Calculations on C4H10N2O4 (Pccn) with rVV10 (remark: doubtful) yield an orientationally averaged effective hole mass (harmonic average) of 5.630 m₀. Calculations on AlBiO3 (No. 12) with AM05 yield a volume per atom of 12 Å³/atom. With PBEsol, we obtain for GaZr (No. 63) (at the lattice parameters of ZrSi) a density of states within about 0.2 eV of the Fermi energy of 0.602 states/eV per atom and an average vF of 4.144 10⁵ m/s. Calculations on MoCoNi2Si5 (Imm2) (+2% biaxial strain in the (100) plane, other dimensions held) with PBEsol yield a density of states within about 0.2 eV of the Fermi energy of 0.591 states/eV per atom, an energy difference ΔE with respect to the unstrained lattice of 13.07 meV per atom and a mean biaxial stress (tension positive) of 7.651 GPa. Calculations on Ba2OsP2 (I4/mmm) (at 1 GPa) with r2SCAN yield a density of states within about 0.2 eV of the Fermi energy of 0.456 states/eV per atom, a spin polarisation near the Fermi level of -41.76 % and a maximum local spin moment of 0.380 Bohr magnetons. Calculations on AgAu3In5 (No. 119) with MS2 yield a volume per atom of 22 Å³/atom. Experimentally, unstrained Co2MnSi (Fm-3m) has a saturation moment per atom of 1.225 μB. With PBEsol, we obtain for L21 Co2MnSi (+2% biaxial strain parallel to (111), zero out-of-plane strain) a total magnetic moment per atom of 1.2 μ_B/atom. As measured, C8H7BrO2 (P-1) has a = 7.11, b = 7.747, c = 7.835 Å (single crystal, 173 K, single-crystal X-ray diffraction, on the paper's own axes). With r2SCAN+D3(BJ), we obtain for C8H7BrO2 (No. 2) (at a pressure of 6 GPa) a lattice parameter along the a axis of 6.697 Å, a lattice constant b of 6.848 Å, a length of lattice vector c of 7.345 Å, a crystal density of 2.394 g cm⁻³, a nearest-neighbor distance averaged over all atoms of 1.181 Å and a shortest C–neighbor distance in the first coordination shell of 1.075 Å. With HSE06, we obtain for AgK5O2Pd (No. 123) (ε_[001] = +2%, uniaxial) a lattice parameter along the a axis of 5.333 Å, a length of lattice vector c of 9.480 Å, a crystal density of 2.721 g cm⁻³, a nearest-neighbor distance averaged over all atoms of 2.594 Å, a shortest O–neighbor distance in the first coordination shell of 2.079 Å and a longest O bond length in the first coordination shell of 2.079 Å. With HSE12s, we obtain for Pt4V (No. 12) a calculated band-gap energy of 0.0 eV. Calculations on AsTe (No. 225) (ε_[001] = -0.5%, uniaxial) with HISS+SOC yield a calculated band-gap energy of 0.0 eV. Calculations on Bi3S9Sb2Sc (No. 156) with vdW-DF2 yield an orientationally averaged effective hole mass (harmonic average) of 1.543 m₀. In experiments on Cd0.2Zn0.8Se (alloy, zincblende, F-43m), the band gap is 2.37 eV (film, 300 K, spectroscopic ellipsometry). Calculations on CdZn4Se5 (I-4m2) with MS2 yield a calculated minimum vertical band gap of 1.368 eV. Calculations on AgCuHgSnTe4 (No. 82) ((001)-plane biaxial strain: +2.25%) with BEEF-vdW yield an energy difference ΔE with respect to the unstrained lattice of 6.078 meV per atom and a mean biaxial stress (tension positive) of 1.279 GPa. With HSE06, we obtain for KVS2O8 (C2/m) a total magnetic moment per atom of 0.2 μ_B/atom. Calculations on Ir3Mg4Pt4RhZn4 (No. 215) with r2SCAN yield a crystal density of 13.21 g cm⁻³, a nearest-neighbor distance averaged over all atoms of 2.644 Å, a lattice parameter along the a axis of 6.114 Å and an avg. NN distance at the Mg site (8 neighbors) of 2.648 Å. Calculations on SrCo2NiF8 (P2/m) with r2SCAN (remark: not the ground state) yield a maximum local spin moment of 2.776 Bohr magnetons. With PBEsol, we obtain for HfMoCN (P3m1) (on the lattice of NbMoCN) a density of states within about 0.2 eV of the Fermi energy of 0.344 states/eV per atom. With PBEsol+U+SOC, we obtain for wolframite-type NiMoO4 (P2/c) (-0.8% uniaxial strain along [010]) a total magnetic moment per atom of 0.3 μ_B/atom. Calculations on AlAu5 (No. 123) ((001)-plane biaxial strain: +1.6%) with PBEsol yield a calculated band-gap energy of 0.0 eV. With HSE06, we obtain for CrMo2NPt (No. 123) (remark: doubtful) a calculated band-gap energy of 0.0 eV. With HSE06, we obtain for AlGaIn2N5Sc (No. 8) an enthalpy of formation of -0.7 eV/atom. With MACE-MPA-0+D3(BJ) (machine-learned potential), we obtain for GeIrMnTi (No. 216) a longitudinal acoustic velocity (polycrystalline average) of 5.370 km/s, a transverse sound velocity vt of the polycrystalline aggregate of 2.766 km/s and a θD^el of 387.9 K. Calculations on ordered Zr0.5Hf0.5Ga2 (No. 191) with PBEsol yield a volume per atom of 17 Å³/atom. Calculations on Ta3W (No. 71) with PBEsol yield a density of states within about 0.2 eV of the Fermi energy of 0.935 states/eV per atom and an average vF of 5.117 10⁵ m/s. With optPBE-vdW, we obtain for NiSe6V2 (No. 12) (at the lattice parameters of NiNb2Se6) a calculated band-gap energy of 0.0 eV. Experiment gives unstrained Ni2SiO4 (Pnma) an ordered moment of 2.08 μB (for Ni, 2 K, neutron powder diffraction). With PBEsol, we obtain for nickel(II) orthosilicate spinel (+3% biaxial strain parallel to (001), zero out-of-plane strain) a maximum local spin moment of 1.560 Bohr magnetons, an energy difference ΔE with respect to the unstrained lattice of 23.35 meV per atom and a mean biaxial stress (tension positive) of 12.94 GPa. Calculations on ZrVI6 (P-31m) with HSE06+D3(BJ) yield a total magnetic moment per atom of 0.4 μ_B/atom. Calculations on BeCuGaSe3 (No. 9) ((001)-plane biaxial strain: +0.5%) with PBE0 yield a calculated minimum vertical band gap of 2.737 eV. With BEEF-vdW, we obtain for Al4Cu2Rh (No. 65) a density of states within about 0.2 eV of the Fermi energy of 0.258 states/eV per atom, an isotropic shear modulus μ (Hill approximation) of 76.44 GPa, a Hill-averaged Young's modulus of 190.2 GPa, a Voigt-Reuss-Hill Poisson ratio ν_VRH of 0.244, a longitudinal acoustic velocity (polycrystalline average) of 6.445 km/s and a transverse sound velocity vt of the polycrystalline aggregate of 3.748 km/s. Calculations on BiHgSn (No. 107) with PBEsol yield an enthalpy of formation of 0.0 eV/atom. With Stillinger-Weber (force field), we obtain for CdHg2Te4Zn (No. 82) a volume per atom of 32 Å³/atom.